Computed values

Crystal, Space group, System, Theory, Atomic volume [Å³/atom], expt.
silver copper sulfide (AgCuS), #194, -, r2SCAN meta-GGA, 16.5, "AgCuS (Pmc21): volume = 17.63 Å³/atom (120 K, diffraction)"
LuLi₂O₆I, #148, at a pressure of 8 GPa, vdW-DF-C09, 10.8, -
TiHfN₂S, #107, -, HSE06 hybrid DFT, 18.2, -
scandium bismuth sulfide (ScBi₃S₆), #148, -, SOGGA, 25.3, -
copper cadmium aluminum sulfide (CuCdAlS₃), #8, "(001) biaxial strain, ε = +2%", optB88-vdW, 21.7, -
Ga₅P₂As₂Sb, #160, "(101̄0) biaxial strain, ε = -0.5%", HSE06 hybrid DFT, 22.9, -
TiAlC2, P4/mmm, -, DFT (PBEsol), 9.8, -
Ti3N2O3, Cmcm, -, MACE-MPA-0 (machine-learned potential), 11.8, -
MoV₂S₅Te, #156, -, r²SCAN+D3(BJ), 18.7, -
rubidium iridium selenide (RbIrSe₂), #160, -, PET-OMat-S (machine-learned potential), 24.9, -
TaW₅ intermetallic, #65, at a pressure of 1.5 GPa, CHGNet 0.3.0 (machine-learned potential), 16.4, -
PtLaSbO₆, #149, "(0001) biaxial strain, ε = +0.8%", DFT-LDA, 13.4, -
cadmium cyanamide (CdCN₂), #119, -, r2SCAN meta-GGA, 16.7, CdCN2 (R-3m): volume = 13.10 Å³/atom (diffraction)
Hf₄SiGe₃, #6, -, r2SCAN meta-GGA, 17.8, -
Co₂Sn₃ intermetallic, #164, -, AM05, 17.2, -
lithium silver titanium selenide (Li₂Ag₂TiSe₄), #21, -, MACE-MPA-0 (machine-learned potential), 27.0, -
MgHfIrIn intermetallic, #216, -, rSCAN, 17.6, -
strontium bismuth oxide (SrBi₂O₄), #12, "(100) biaxial strain, ε = +1.5%", rVV10, 18.9, -
AgSb, Fm-3m, -, HSE06 hybrid DFT, 23.7, -
CaLaNi intermetallic, #63, -, HSE06 hybrid DFT, 29.8, -
magnesium cyanamide (MgCN₂), #166, -, HSE06 hybrid DFT, 10.9, -
HgCdZnAsI₃, #6, -, PET-OMAD-S (machine-learned potential), 35.0, -
alpha-PbO2-type SnO2, Pbcn, -, r²SCAN+D3(BJ)-ATM, 11.8, SnO2 (P42/mnm): volume = 11.97 Å³/atom (diffraction)
strontium silver palladium germanide (SrAgPdGe₂), #119, -, r2SCAN meta-GGA, 20.6, -